Simulation summary

When Cu2HgO4 (I41/a) is calculated with DFT-HSE06, the calculated widest gap near the Fermi level is 1.712 eV and the calculated gap between filled and empty levels is 1.712 eV.
When a neutral vacancy on the tin sublattice in SnZnSc2N4 (Pm) (supercell size: 32 atoms) is calculated with DFT-HSE06 (remark: doubtful), the calculated widest gap near the Fermi level is 0.771 eV and the net spin moment of the cell is 2 μB.
We ran CAM-B3LYP on MnIrO4 (I4_1md) (remark: doubtful: the run may have ended in a false, metastable or unconverged electronic or spin state) and found that its calculated widest gap near the Fermi level is 3.200 eV, its calculated gap between filled and empty levels is 3.200 eV and its largest spin moment on one atom is 2.721 μB.
When a selenium-for-oxygen substitution (1-fold site) in orthorhombic Bi2SiO5 (Cmc2_1) (sublattice concentration 1/20) is calculated with DFT-HSE06, the calculated widest gap near the Fermi level is 3.397 eV and the calculated gap between filled and empty levels is 3.397 eV.
We ran DD-r2SCANH on Au2Cs4AsSb (Amm2) and found that its calculated widest gap near the Fermi level is 1.927 eV and its calculated gap between filled and empty levels is 1.927 eV.
We ran SG4 on a neutral vacancy on the sulfur sublattice (site 3 of 10) in Sn2ZrHf2S10 (Cm) (supercell size: 30 atoms) and found that its calculated widest gap near the Fermi level is 0.252 eV and its calculated gap between filled and empty levels is 0.000 eV.
We ran DFT-HSE06 on a neutral vacancy on the sodium sublattice (site 1 of 2) in CdNa2GeSe4 (I-4) (supercell size: 32 atoms) (remark: doubtful: the moment doesn't fit the electron count, so bands are partly filled on this k-mesh) and found that its calculated widest gap near the Fermi level is 2.385 eV, its calculated gap between filled and empty levels is 0.000 eV, its net spin moment of the cell is 0.750 μB and its largest spin moment on one atom is 0.044 μB.
We ran DFT-r2SCAN on SnRhCuSe4 (Imma) and found that its calculated widest gap near the Fermi level is 0.431 eV and its calculated gap between filled and empty levels is 0.431 eV.
Measurements on undoped TiZrBa2O6 (alloy, Pm-3m) find a band gap of 3.3 eV (diffuse reflectance). We ran DFT-HSE06 on neutral interstitial lithium in TiZrBa2O6 (Fm-3m) (supercell size: 40 atoms) (remark: doubtful: the k-mesh, or the interpolation on it, may be too coarse) and found that its calculated widest gap near the Fermi level is 3.856 eV.
Measurements on undoped GaSe (P-6m2) find a band gap of 2.0 eV (300 K). When a titanium-for-gallium substitution (site 1 of 2) in GaSe (P-6m2) (sublattice concentration 1/16) is calculated with DFT-PBEsol (remark: doubtful), the calculated widest gap near the Fermi level is 0.346 eV.
In the lab, MgSc2Se4 (Fd-3m) shows an optical gap of 2.3 eV (a weak edge, below a stronger one near 2.8 eV, at 295 K, from a Tauc plot of absorption, on a powder). When a neutral Se interstitial in spinel MgSc2Se4 (Fd-3m) (28-atom cell) is calculated with DFT-HSE06, the calculated widest gap near the Fermi level is 1.756 eV and the calculated gap between filled and empty levels is 1.756 eV.
When a selenium-for-bromine substitution in HfCl2Br2 (P2/c) (sublattice concentration 1/12) is calculated with HSE06+D3(BJ), the calculated widest gap near the Fermi level is 1.797 eV, the calculated gap between filled and empty levels is 1.689 eV, the net spin moment of the cell is 1 μB and the largest spin moment on one atom is 0.527 μB.